Calculations on Ge4SSe2Te (#6) (+4.5% strain along the [001] axis, no transverse cell relaxation) with rev-vdW-DF2 (remark: doubtful) yield a hole mass (harmonic mean over directions) of 0.657 m_e.
Calculations on Ru2GeSi (#4) ((001) in-plane biaxial strain of -3%, no out-of-plane cell relaxation) with DFT (PBEsol) (remark: doubtful) yield an energy relative to the unstrained cell of 40.38 meV/atom.
With DFT (PBEsol), we obtain for cubic double perovskite Ba2MgWO6 (+0.8% biaxial strain parallel to (001)) a volume of 13 Å³ per atom. As measured, unstrained Ba2MgWO6 (Fm-3m) has a volume of 13.32 Å³/atom (diffraction).
Calculations on Pd3PtAl3Ge (#146) ((0001) in-plane biaxial strain of +1.6%, no out-of-plane cell relaxation) with DFT (PBEsol) yield a density of states within about 0.2 eV of the Fermi level of 0.238 states/eV per atom, an energy relative to the unstrained cell of 8.283 meV/atom and a mean in-plane stress, positive in tension of 5.576 GPa.
Calculations on WRe (#65) with DFT (PBE) yield a lowest optical phonon at the zone centre (negative if imaginary) of 99.63 cm⁻¹.
Calculations on beta-FeB (#62) with DFT-LDA yield a calculated band gap of 0.0 eV. As measured, FeB (Pnma) has a band gap of 0 eV (a metal, no gap).
Calculations on Ga2Al3N5 (#160) (under +3% shear between [11-20] and [1-100]) with DFT (PBEsol) yield a mean electron effective mass of 0.24 electron masses.
Calculations on Pb2GeSiO8 (#115) with LAK (remark: doubtful: it includes the strain energy of another functional's geometry) yield a formation energy of -1.3 eV per atom.